Rb$_{2}$KCoF$_{6}$ [C2/m] by r2SCAN+U (remark: has imaginary modes; without LO-TO splitting) => top zone-centre optical mode 530 cm-1
α-magnesium chloride [R$\bar{3}$m] by r2SCAN+rVV10 (remark: without LO-TO splitting) => top zone-centre optical mode 350 cm-1
V2O3(OH)2 [C2/m] by r2SCAN+U+rVV10 (remark: without LO-TO splitting) => top zone-centre optical mode 2923 cm-1
Ba4TiP4 [P-43n] by r2SCAN+rVV10 (remark: without LO-TO splitting) => top zone-centre optical mode 388 cm-1
La$_{2}$YB$_{10}$O$_{19}$ [C2] by PBEsol (remark: without LO-TO splitting) => top zone-centre optical mode 1411 cm-1
Y2AgF7 [R-3m] by r2SCAN (remark: without LO-TO splitting) => top zone-centre optical mode 517 cm-1
AgIn$_{2}$AsTe$_{2}$ [I$\bar{4}$m2] by r2SCAN+rVV10 (remark: without LO-TO splitting) => top zone-centre optical mode 208 cm-1
M-type gadolinium tantalate by r2SCAN (remark: without LO-TO splitting) => top zone-centre optical mode 815 cm-1
Ruddlesden-Popper SrGd$_{2}$Al$_{2}$O$_{7}$ by r2SCAN (remark: has imaginary modes; without LO-TO splitting) => top zone-centre optical mode 716 cm-1
Ba2SiO4 [Pnma] by r2SCAN (remark: has imaginary modes; without LO-TO splitting) => top zone-centre optical mode 898 cm-1; vs observed: highest zone-centre phonon = 910 cm⁻¹ (powder, Raman)
HfZrN2 [P63/mmc] by r2SCAN (remark: without LO-TO splitting) => top zone-centre optical mode 587 cm-1
LaCo$_{2}$B$_{2}$ [I4/mmm] by r2SCAN (remark: without LO-TO splitting) => top zone-centre optical mode 607 cm-1
SrLa3NiCoO8 [Pm] by r2SCAN+U (remark: has imaginary modes; without LO-TO splitting) => top zone-centre optical mode 680 cm-1
BiIrSe [P213] by r2SCAN (remark: without LO-TO splitting) => top zone-centre optical mode 213 cm-1
Ba2Bi2O7 [Imma] by r2SCAN (remark: without LO-TO splitting) => top zone-centre optical mode 635 cm-1
CdSb$_{2}$O$_{6}$ [P$\bar{3}$1m] by r2SCAN (remark: without LO-TO splitting) => top zone-centre optical mode 665 cm-1
hexagonal iron germanide [P6/mmm] by r2SCAN (remark: without LO-TO splitting) => top zone-centre optical mode 304 cm-1; vs observed: FeGe (cubic B20, P213): highest zone-centre phonon = 290 cm⁻¹ (single crystal, far-infrared reflectivity)
Rb$_{3}$Fe$_{2}$S$_{4}$ [Pnma] by r2SCAN+rVV10 (remark: without LO-TO splitting) => top zone-centre optical mode 375 cm-1
barium hexafluorosilicate [Fm$\bar{3}$m] by r2SCAN (remark: has imaginary modes; without LO-TO splitting) => top zone-centre optical mode 706 cm-1
AgBi$_{2}$TaO$_{6}$ [P2$_{1}$/c] by r2SCAN (remark: has imaginary modes; without LO-TO splitting) => top zone-centre optical mode 809 cm-1
Ba$_{4}$PaRu$_{3}$O$_{12}$ [Cm] by r2SCAN (remark: has imaginary modes; without LO-TO splitting) => top zone-centre optical mode 776 cm-1
Ca$_{3}$ZnCoO$_{6}$ [C2/c] by r2SCAN+U (remark: without LO-TO splitting) => top zone-centre optical mode 642 cm-1
MgFe2PdO6 [R3] by r2SCAN+U (remark: without LO-TO splitting) => top zone-centre optical mode 636 cm-1
OsOCl2 [Immm] by r2SCAN+rVV10 (remark: without LO-TO splitting) => top zone-centre optical mode 815 cm-1